Simulation summary

Within r2SCAN+D4, C9H8BrNO2 in P-1 (at 6 GPa) is found to have a hole effective mass (harmonic mean over directions) of 0.802 m_e.

Within CHGNet 0.3.0 (machine-learned potential), Zn5SeTe4 in Cm (+1% uniaxial strain along [001]) is found to have a volume of 28 Å^3/atom.

Mo5Ti3 in Im-3m (fixed V3Mo5 cell) was studied in DFT (r2SCAN), where its compression modulus equals 257 GPa.

Within DFT-PBEsol, D019 WCo3 in P63/mmc (+2.4% biaxial strain in the (0001) plane) is found to have a DOS near EF (about ±0.2 eV) of 0.765 states/eV per atom, a spin polarization near EF of -10.17 %, a largest on-site spin moment of 0.315 μB and an average in-plane normal stress (+ tensile, − compressive) of 13.43 GPa.

Ga4MoVHf in I-4m2 was studied in LDA+SOC, where its DOS near EF (about ±0.2 eV) equals 0.532 states/eV per atom.

Within HSE06+BSE, FrK2NbO4 in I-42m is found to have a binding energy of the first direct exciton of 0.816 eV, a lowest optically allowed excitonic transition energy of 4.260 eV and a 589 nm refractive index with excitonic contributions included of 1.794.

Within r2SCAN+rVV10, Ni2RuW2Si4 in P3m1 is found to have a ΔEf of -0.1 eV atom⁻¹.

Within N12, Zn3HgS3Te in R3m (+1.6% biaxial strain parallel to (0001), zero out-of-plane strain) is found to have an E_strained − E_unstrained of 3.887 meV/atom and an average in-plane normal stress (+ tensile, − compressive) of 1.987 GPa.

Pt2Cu3Ti5 in P3m1 was studied in mBEEF, where its DOS near EF (about ±0.2 eV) equals 0.817 states/eV per atom.

Within TM, Mn3LaO4 in Pm-3n is found to have a calculated VBM–CBM gap of 0.0 eV.

InBr in Pm-3m was studied in DFT (r2SCAN), where its volume equals 31 Å^3/atom. As measured, InBr (Cmcm) has a volume of 32.67 Å³/atom (diffraction).

Within DFT (r2SCAN), Ge5Se3Te2 in R-3m is found to have a ΔEf of -0.1 eV atom⁻¹.

Mg3Hg2STe4 in R3m was studied in DFT (r2SCAN), where its Debye temperature from elastic constants equals 172.5 K.

Mo3S4Se2 in Cm (at 6 GPa) was studied in HSE12, where its calculated VBM–CBM gap equals 1.2 eV.

Hf6SnBi2 in P-62m (+1.5% uniaxial strain along [0001]) was studied in r2SCAN+D3(BJ), where its DOS near EF (about ±0.2 eV) equals 0.345 states/eV per atom.

Within DFT-PBEsol, Mn3CoMoGe3 in P6322 is found to have a density of 8.086 g/cm3, a mean nearest-neighbour distance of 2.453 angstrom, a lattice parameter along the a axis of 7.151 angstrom, a c lattice constant of 4.986 angstrom and a Mo-site bond length averaged over the 8 nearest neighbours of 2.526 angstrom.